Calculated properties

zinc-blende cadmium(II) telluride [F-43m]; optB88-vdW; calculated band-gap energy 0.47 eV; vs experiment: band gap 1.5 eV (bulk)
InScO3 [P63/mmc], on the lattice of InGaO3; GLLB-SC; calculated band-gap energy 5.15 eV
LiCu2 [P-3m1], at the lattice parameters of LiAg2; revPBE; calculated band-gap energy 0.00 eV
ordered SnS0.5Se0.5, isolated sheet; HSE06@PBE; calculated band-gap energy 1.46 eV
La2Cu2ZnSn [Pc]; PBEsol; calculated band-gap energy 0.00 eV
ZrBeSi [P63/mmc], +1.5% biaxial strain parallel to (10-10); HSE06; calculated band-gap energy 0.00 eV
SnGeSi [P3m1], -3% uniaxial strain along [11-20]; PBE+D3(BJ); calculated band-gap energy 0.00 eV
LuSc2N3 [Immm], +2.4% strain applied along the [001] axis; WC; calculated band-gap energy 0.00 eV
wurtzite boron monoarsenide, +1.2% biaxial strain parallel to (0001); LDA; calculated band-gap energy 1.03 eV; vs experiment: unstrained BAs (cubic (zinc blende), F-43m): band gap 1.82 eV (single crystal, 300 K, UV-visible absorption)
TaNbC2 [R-3m], -1% biaxial strain in the (0001) plane; PBE; calculated band-gap energy 0.00 eV
zinc-blende aluminum monophosphide [F-43m], +3.6% strain applied along the [110] axis; HSE06@PBE; calculated band-gap energy 2.08 eV; vs experiment: unstrained AlP (F-43m): band gap 2.45 eV (300 K, indirect absorption edge)
CoPt [Pm-3m]; revTPSS; calculated band-gap energy 0.00 eV; vs experiment: CoPt (P4/mmm): band gap 0 eV (metallic, no gap)
Föppl-structure dilithium peroxide; r2SCAN; calculated band-gap energy 2.86 eV; vs experiment: optical gap 3.0 eV (powder, 295 K, UV/Vis diffuse reflectance)
HfTiN [Cmmm], +2.4% uniaxial strain along [010]; rev-vdW-DF2; calculated band-gap energy 0.00 eV
ordered WS1.5Se0.5 [P3m1], -0.5% biaxial strain parallel to (0001); PBE+D3(BJ); calculated band-gap energy 0.83 eV
Hf3NbN4 [P4/mmm]; WC; calculated band-gap energy 0.00 eV
In2GaAlAs2P2 [Pmm2], under +4.5% shear between [100] and [010]; PBEsol+D3; calculated band-gap energy 0.75 eV
alpha-lead difluoride [Pnma], +1% biaxial strain parallel to (010); HSE06@PBE; calculated band-gap energy 5.55 eV; vs experiment: unstrained PbF2 (cubic, Fm-3m): band gap 5.0 eV
ordered PtSb0.5As0.5 [P-6m2], +2% biaxial strain parallel to (0001); r2SCAN; calculated band-gap energy 0.00 eV
MoIr [P-3m1], on the lattice of RuIr; LDA (VWN); calculated band-gap energy 0.00 eV; vs experiment: unstrained MoIr (Pmma): band gap 0 eV (a metal, no gap)
carbon dioxide [P42/mnm], at 4.5 GPa; PBEsol+U; calculated band-gap energy 0.91 eV
ordered Mg0.5Zn0.5O [P3m1], +3% strain applied along the [0001] axis; GW (G0W0 from PBEsol); calculated band-gap energy 3.49 eV; vs experiment: Mg0.5Zn0.5O (alloy, P63mc): band gap 4.5 eV (film)
SnSi2C3 [P3m1]; HSE06+D3(BJ); calculated band-gap energy 1.51 eV
cesium strontium bromide [Pnma]; PBE0@PBE; calculated band-gap energy 6.39 eV